α-PbO₂ by HSE06 hybrid DFT => calculated band-gap energy 0.18 eV; vs lab value: PbO2 (β, P42/mnm): optical gap 1.7 eV
InGa3P4 in P-4m2, on the lattice of InAl3P4 by DFT-LDA => calculated band-gap energy 1.22 eV
trigonal Pb₂NiF₆ in P3̄m1, trigonal by r2SCAN+SOC => calculated band-gap energy 2.96 eV
tetragonal Sn₄SSe₃ in P4/mmm, tetragonal, at the lattice parameters of Pb₄SSe₃ by DFT-LDA => calculated band-gap energy 0.00 eV; vs lab value: unstrained Sn4SSe3 (alloy, Pnma): band gap 0.99 eV (77 K)
AgSe in I4/m, +2.4% uniaxial strain along [001], other dimensions held by HSE06 hybrid DFT => calculated band-gap energy 0.00 eV
anti-rutile Ti₂N by OFR2 => calculated band-gap energy 0.00 eV
tetragonal HfGeSe₄ in I4₁/a, tetragonal by vdW-DF-C09 => calculated band-gap energy 0.00 eV
hexagonal Y₂InC in P6₃/mmc, hexagonal by HISS => calculated band-gap energy 0.00 eV
monoclinic In₂O₃ in C2/m, monoclinic, +1.5% isotropic strain within the (001) plane by GW (G₀W₀@r2SCAN) => calculated band-gap energy 1.61 eV; vs lab value: unstrained In2O3 (Ia-3): band gap 2.93 eV (single crystal, photoelectron spectroscopy)
tetragonal LiYO2 in I41/amd by r2SCAN meta-GGA => calculated band-gap energy 5.10 eV
trigonal BeZn₂Se₂Te in P3m1, trigonal, +2.25% biaxial strain parallel to (101̄0), zero out-of-plane strain by DD-r2SCANH => calculated band-gap energy 1.63 eV
orthorhombic SrZnSi in Pnma, orthorhombic by TASK => calculated band-gap energy 0.00 eV